First-principles data

| Formula | Symmetry | Case | Functional | Remark | Result | measured |
|---|---|---|---|---|---|---|
| CoNiSi2As2(11-20) surface | R3m, rhombohedral | 4.1 Å film | DFT-PBE | - | D(E) averaged from about 0.2 eV below to about 0.2 eV above E_F 0.379 states/eV per atom | - |
| In4ScAlN6 | Cm | - | DFT-PBE | doubtful | ε_s 13.0 | - |
| CsMn2P2 | I4/mmm, tetragonal | Te_{P}, 1 in 10 | DFT-PBE | - | substitution energy E_sub 0.93 eV | - |
| LaNiZnSi(100) surface | Cmmm, orthorhombic | 8.3 Å film | MACE-MPA-0 (machine-learned potential) | - | surface energy σ 1.11 J/m² | - |
| AsI3 | R-3 | - | rev-vdW-DF2 | doubtful: it includes the strain energy of another functional's geometry | E_f -0.51 eV atom⁻¹ | formation enthalpy -13.7 kcal/mol, or -0.149 eV/atom (298 K) |
| cadmium telluride | - | - | Stillinger-Weber (force field) | - | V/N 34.4 Å³/atom | volume 34.01 Å³/atom (diffraction) |
| NbMo2SnS8 | P-6m2, hexagonal | - | DFT-PBE | - | D(E) averaged from about 0.4 eV below to about 0.4 eV above E_F 0.243 states/eV per atom | - |
| GeSi2C2Sn | P3m1, trigonal | Ga_{Ge}, 1 in 4 | PET-OMat-S (machine-learned potential) | - | substitution energy E_sub 0.00 eV | - |
| zirconium carbosulfide MAX phase | - | B_{C}, 1 in 8 | DFT-PBE | - | D(E) averaged from about 0.4 eV below to about 0.4 eV above E_F 0.216 states/eV per atom | - |
| SnGeSi2O8 | Cmm2, orthorhombic | V_{O}^{0} (next to 1 Ge, 1 Si and 1 Sn), 24-atom cell, from the pure elements | DFT-PBE | doubtful: it includes the strain energy of another functional's geometry | defect formation enthalpy ΔH_f 3.95 eV | - |
| Pd5InP | P4/mmm, tetragonal | Se_{P}, 1 in 4 | DFT-PBEsol | - | D(E) averaged from about 0.4 eV below to about 0.4 eV above E_F 0.259 states/eV per atom | - |
| NiCuAl3 | P-3m1 | - | DFT-r2SCAN | - | E_f -0.45 eV atom⁻¹ | - |
| GeSi2N4 | Pm, monoclinic | V_{Si}^{0} (site 3 of 4), 28-atom cell | DFT-PBEsol | doubtful | net spin magnetization integrated over the cell 4 μ_B; highest spin moment of any atom 0.607 μ_B | - |
| Sb2SeTe2 | R-3m, rhombohedral | two-dimensional crystal, 1 layer | SevenNet-0+D3(BJ) (machine-learned potential) | - | E_f -0.10 eV atom⁻¹ | - |
| Ti2NbCo4Al5 | Pm, monoclinic | - | DFT-r2SCAN | - | D(E) averaged from about 0.4 eV below to about 0.4 eV above E_F 0.730 states/eV per atom; E_mix (ref. Ti3Co4Al5 and Nb3Co4Al5, both Pm) 5.780 meV atom⁻¹ | - |
| platinum disulfide | - | two-dimensional crystal | DFT-PBE | - | E_vac − E_VBM 6.36 eV | - |
| Ta3V | P2/m, monoclinic | Vac_{Ta}^{0} (14-fold site), under -0.8% of biaxial strain in the (001) plane ({211} on the underlying cubic axes), 32-atom cell, Ta-rich | BLYP | doubtful: it includes the strain energy of another functional's geometry | defect formation enthalpy ΔH_f 1.30 eV | - |
| InN | F-43m | (110) surface, 3.6 Å film | PET-OMat-S (machine-learned potential) | - | surface energy σ 1.07 J/m² | - |
| WGeSi(001) surface | Cmcm, orthorhombic | 11.6 Å film | DFT-PBE | - | D(E) averaged from about 0.2 eV below to about 0.2 eV above E_F 0.625 states/eV per atom | - |
| B4Sb3As | P-43m, cubic | - | DFT-PBEsol | - | arithmetic mean of the Voigt and Reuss shear moduli 93.89 GPa; Hill Young's modulus E_H 220.2 GPa; E_mix (ref. BSb and BAs, both F-43m) 41.09 meV atom⁻¹; polycrystalline Poisson's ratio ν (Hill average) 0.173; empirical Vickers hardness estimate 14.18 GPa; longitudinal sound speed in the polycrystalline material 6.293 km/s | - |
| YCo2B2 | I4/mmm, tetragonal | - | DFT-r2SCAN | - | D(E) averaged from about 0.2 eV below to about 0.2 eV above E_F 0.318 states/eV per atom | - |
| TiMo | Cmmm | (100) surface, 7.9 Å film | SevenNet-l3i5 (machine-learned potential) | - | surface energy σ 2.14 J/m² | - |
| HfSnPt2S8 | C2/m | - | DFT (LDA) | - | hole eff. mass (directional harmonic avg.) 0.596 m0 | - |
| CaFCl | P63/mmc, hexagonal | H_{i}^{0}, 24-atom cell, from the pure elements | SCAN | doubtful: it includes the strain energy of another functional's geometry | defect formation enthalpy ΔH_f 2.51 eV | - |
| LuBi2O4Cl | P4/mmm, tetragonal | Bi_{i}^{0}, 32-atom cell, from the pure elements | PBE+D4 | doubtful: it includes the strain energy of another functional's geometry | defect formation enthalpy ΔH_f 4.92 eV | - |
| BiSbSeTe2 | R3m | - | PET-OMat-S+D3(BJ) (machine-learned potential) | - | arithmetic mean of the Voigt and Reuss shear moduli 22.07 GPa; Hill Young's modulus E_H 56.69 GPa; C11 82.06 GPa; C12 25.86 GPa; C13 33.04 GPa; C33 52.58 GPa | - |
| ordered CsBr0.5I0.5(110) surface | P4/mmm, tetragonal | 9.3 Å film | PBE+SOC | - | electron affinity (EA) 1.50 eV | - |
| Cs2TaCl6 | Fm-3m, cubic | - | DFT-r2SCAN | - | D(E) averaged from about 0.2 eV below to about 0.2 eV above E_F 1.016 states/eV per atom | - |
| IrNi2Cu | Pmmm, orthorhombic | - | PET-OMat-S (machine-learned potential) | - | V/N 12.1 Å³/atom | - |
| W2HfTiO8 | Cmm2, orthorhombic | - | DFT-PBE | - | mean nearest-neighbour (NN) distance of hafnium for a coordination number of 6 2.138 angstrom | - |
| sodium hexachloroniobate | P21/c, monoclinic | two-dimensional crystal, 2 layers | r²SCAN+D3(BJ) | - | E_vac − E_VBM 7.97 eV | - |
| monoclinic cobalt monogermanide | - | - | MACE-MPA-0 (machine-learned potential) | - | V/N 13.2 Å³/atom | - |